GGA-PBEsol predicts that Ba2TiSnO6 (space group P4/mmm, tetragonal) has a volume of 13.4 Å3/atom.
GGA-PBE gives ordered InAs0.5Sb0.5 (space group P-4m2, tetragonal) a volume of 33.3 Å3/atom.
GGA-PBEsol gives CdSbGaS4 (space group C2) a volume of 24.6 Å3/atom.
GGA-PBEsol predicts that SnCdTe2 (space group R-3m, rhombohedral) has a volume of 28.7 Å3/atom.
PBE+D3(BJ) gives CdI2-type HfSe2 a volume of 24.2 Å3/atom.
GGA-PBE predicts that RuPdSi4 (space group R-3m, rhombohedral) has a volume of 15.8 Å3/atom.
When HfSi (Pnma) is measured, the volume is 16.97 Å³/atom (diffraction). r²SCAN predicts that FeB-type HfSi has a volume of 16.9 Å3/atom.
PET-MAD-S 1.6 (machine-learned potential) gives Al4Hf2C5 (space group R-3m, rhombohedral) a volume of 11.8 Å3/atom.
PET-MAD-S 1.6 (machine-learned potential) gives ordered InSb0.75As0.25 (space group P-43m, cubic) a volume of 33.2 Å3/atom.
rev-vdW-DF2 gives 3R-NbS2 a volume of 19.2 Å3/atom.
SevenNet-0 (machine-learned potential) gives Cd3Ag3In2 (space group Fmmm, orthorhombic) a volume of 20.8 Å3/atom.
PET-OMat-S (machine-learned potential) gives InAuSb2 (space group P3m1) a volume of 33.1 Å3/atom.
rev-vdW-DF2 predicts that LaYO3 (space group P3m1, trigonal) has a volume of 15.1 Å3/atom.
GGA-PBEsol gives RuCoCu2 (space group P3m1) a volume of 11.8 Å3/atom.
GGA-PBEsol predicts that RuNiAl2 (space group P4/mmm, tetragonal) has a volume of 12.5 Å3/atom.
PET-MAD-S 1.6 (machine-learned potential) gives Ca3Hg3As2P (space group P-6, hexagonal) a volume of 23.5 Å3/atom.
SevenNet-l3i5 (machine-learned potential) gives ordered PdGe0.5Si0.5 (space group Pmn21, orthorhombic) a volume of 15.9 Å3/atom.
In experiments on Bi2Se3 (Pnma), the volume is 28.11 Å³/atom (diffraction). PET-OMAD-S+D3(BJ) (machine-learned potential) predicts that orthorhombic Bi2Se3 has a volume of 25.8 Å3/atom.
GGA-PBEsol gives CuBi (space group P63/mmc) a volume of 20.8 Å3/atom.
r²SCAN predicts that ordered Sn0.375Si0.125Ge0.5 (space group P-43m, cubic) has a volume of 26.7 Å3/atom.
CHGNet 0.3.0 (machine-learned potential) predicts that CoAl3 (space group P4/mmm, tetragonal) (remark: doubtful: it relaxed to a cell whose proportions differ from the given one's by over 8%) has a volume of 14.1 Å3/atom.
GGA-PBE gives ZrWC (space group P3m1) a volume of 14.5 Å3/atom.
MACE-MPA-0+D3(BJ) (machine-learned potential) gives Mg3CdZn4O8 (space group P3m1, trigonal) a volume of 12.5 Å3/atom.
r²SCAN gives In4Ga2As5P (space group Cm, monoclinic) a volume of 26.0 Å3/atom.
GGA-PBE predicts that Na2AlInSi4O12 (space group C2, monoclinic) has a volume of 11.2 Å3/atom.
GGA-PBE gives CsRbZrF6 (space group P3m1) a volume of 19.8 Å3/atom.
GGA-PBE gives NbZrCN (space group P3m1, trigonal) a volume of 11.7 Å3/atom.
Experimentally, AlPO4 (P3221) has a volume of 12.88 Å³/atom (298 K, diffraction). PBE+D3 predicts that cristobalite-type AlPO4 (space group I-4, tetragonal) has a volume of 14.7 Å3/atom.
In experiments on CaFCl (P4/nmm), the volume is 17.23 Å³/atom (diffraction). PBE+D3(BJ) gives CaFCl (space group P3m1) a volume of 20.1 Å3/atom.
r²SCAN predicts that TiGe2O6 (space group C222) has a volume of 17.7 Å3/atom.
MACE-MPA-0 (machine-learned potential) gives FeB-type TiSi (space group Pnma, orthorhombic) a volume of 14.7 Å3/atom.
MACE-MPA-0 (machine-learned potential) predicts that In2Te2S (space group Cm, monoclinic) has a volume of 34.0 Å3/atom.